DFT results

marcasite-type RuAs2 in Pnnm
functional: PET-MAD-S 1.6 (machine-learned potential)
average volume per atom: 17 Å3/atom
observed: volume 16.61 Å³/atom (diffraction)